At the PET-MAD-S 1.6 (machine-learned potential) level, Pd2GeSi (P4mm) shows a ΔH<sub>f</sub> of -0.36 eV per atom.
According to RS-DDH, BiSeI (No. 12) (using the BiSI cell parameters) has a calculated E<sub>gap</sub> of 1.67 eV. In experiments on unstrained BiSeI (Pnma), the optical gap is 1.32 eV (light polarised E perpendicular to c).
At the PBEsol+DMFT level, Ca<sub>2</sub>CuO<sub>3</sub> (No. 71) shows a largest local d moment surviving at long times in the paramagnet of 0.750 μB and a highest instantaneous on-site magnetic moment of the d electrons of 0.906 μB.
According to PET-OMAD-S (machine-learned potential), MoAsP (No. 31) has a Γ-point frequency of the computational cell's topmost phonon branch of 435.4 1/cm and a mixing energy relative to MoAs<sub>2</sub> and MoP<sub>2</sub> in the P-6m2 structure of -1.096 meV per atom.
At the DFT (PBEsol) level, BaPdSe<sub>2</sub>O<sub>6</sub> (No. 15) shows a calculated E<sub>gap</sub> of 1.73 eV. Experiment gives it a band gap of 2.15 eV (powder, diffuse reflectance absorption edge).
At the DFT (PBEsol) level, Zn<sub>3</sub>Sc<sub>2</sub>Os (No. 123) shows a lowest Γ-point phonon frequency excluding acoustic modes (imaginary reported as negative) of 82.12 1/cm.
According to DFT (PBEsol), Zr3N2 (R-3m) (at 3 GPa) has a calculated E<sub>gap</sub> of 0.00 eV.
At the HSE06 hybrid DFT level, HgCd3S2Se2 (Pmm2) (on the lattice of HgMg3S2Se2) shows a nearest-neighbor distance averaged over all atoms of 2.518 Å and a mean Cd-site bond distance (CN = 4) of 2.537 Å.
According to TM, NbAsS (No. 71) (under uniaxial strain of +3% in the [001] direction) has a near-Fermi-level density of states (DOS, window half-width ≈ 0.2 eV) of 0.762 states/eV per atom, an E<sub>strained</sub> − E<sub>unstrained</sub> of 7.012 meV per atom and a uniaxial stress (tension positive) of 4.439 GPa.
According to r2SCAN+SOC, Pd<sub>2</sub>InGa (No. 65) has an average volume per atom of 16.0 A^3/atom.
According to r2SCAN meta-GGA, HfV<sub>2</sub>Al<sub>4</sub> (No. 139) (using the HfV<sub>2</sub>Ga<sub>4</sub> cell parameters) has a near-Fermi-level density of states (DOS, window half-width ≈ 0.2 eV) of 0.421 states/eV per atom.
At the PET-OMAD-S (machine-learned potential) level, MgSiO3 (R32) (at 8 GPa) shows an average volume per atom of 8.4 A^3/atom. As measured, MgSiO3 (Pbca) at ambient pressure has a volume of 10.39 Å³/atom (diffraction).